PBEsol predicts that the (100) surface of Na3HF2 [C2/m, no. 12] (t_film = 5.0 Å) has an electron affinity χ of 1.05 eV. rev-vdW-DF2 predicts that a sheet of WMoSe2Te2 [Cm] (2 layers) has an electron affinity χ of 4.07 eV. r²SCAN gives the (100) surface of matlockite-type SrFBr [P4/nmm] (4.2 Å film) an electron affinity χ of 1.90 eV. PBE gives a nanosheet of W4S3O5 (remark: doubtful) an electron affinity χ of 3.77 eV. HSE03 gives a nanosheet of GeSSe (remark: doubtful) an electron affinity χ of 5.48 eV. RPBE predicts that a sheet of As2Se3 has an electron affinity χ of 3.24 eV. PBE gives the (110) surface of SnSeS [Imma] (5.4 Å film) an electron affinity χ of 4.80 eV. PBE gives the (110) surface of HfZrO4 [I41/a, no. 88] (t_film = 7.1 Å) an electron affinity χ of 2.17 eV. PBE0@PBE gives the (11-20) surface of CsLaNF [R3m, no. 160] (t_film = 3.9 Å) an electron affinity χ of 0.76 eV. HSE06 predicts that a (110) film of Cs2PtBr6 (about 8 Å thick, with H for the outermost Br) has an electron affinity χ of 2.61 eV. r²SCAN predicts that the (010) surface of Li2VO3 [Cc] (8.5 Å film) has an electron affinity χ of 4.43 eV. HSE06 gives a (110) film of TiSnS4 (about 8 Å thick (on the ordered crystal's own axes), with Se for the outermost S) an electron affinity χ of 5.23 eV. PBE+rVV10L gives the (001) surface of NaCl-type TlBr (t_film = 16.9 Å) an electron affinity χ of 3.05 eV. rVV10 gives the (100) surface of InGa2As3 [I-4m2] (4.2 Å film) an electron affinity χ of 4.12 eV. r2SCAN+D3(BJ) predicts that a nanosheet of InTe [P-6m2, no. 187] (3L) has an electron affinity χ of 3.89 eV. rev-vdW-DF2 predicts that the (0001) surface of alpha-Ga2O3 [R-3c] (13.5 Å film) has an electron affinity χ of 4.35 eV. Measurements on Ga2O3 (β) find an electron affinity of 4 eV (bulk). BLYP gives the (001) surface of tetrarooseveltite (BiAsO4) (t_film = 11.6 Å) an electron affinity χ of 4.49 eV. optB88-vdW gives a nanosheet of MnBi2Te4 [R-3m, no. 166] (2L) an electron affinity χ of 4.17 eV. PW91 gives the (110) surface of Ba2CaMoO6 [Fm-3m, no. 225] (t_film = 5.9 Å) an electron affinity χ of 1.99 eV. PBEsol predicts that the (010) surface of Ga2AlAs3 [Imm2] (12.1 Å film) has an electron affinity χ of 4.28 eV. PBEsol predicts that the (010) surface of Ge5SSe2Te2 [Cm, no. 8] (t_film = 6.0 Å) (remark: doubtful: the cell's symmetry or starting geometry may have kept it from a lower structure) has an electron affinity χ of 4.45 eV. LDA gives the (110) surface of ZnSe (t_film = 11.8 Å) an electron affinity χ of 4.08 eV. In experiments on it, the electron affinity is 4.12 eV ((110) face, photoemission ionisation energy minus band gap). PBEsol gives the (100) surface of TiO2-II [Pbcn] (4.5 Å film) an electron affinity χ of 4.77 eV. Experimentally, TiO2 (phase not stated) has an electron affinity of 4.2 eV (approximate, solar cell photoanode). PBEsol+D3(BJ) predicts that the (010) surface of monoclinic KO3Cl (t_film = 11.2 Å) has an electron affinity χ of 2.13 eV.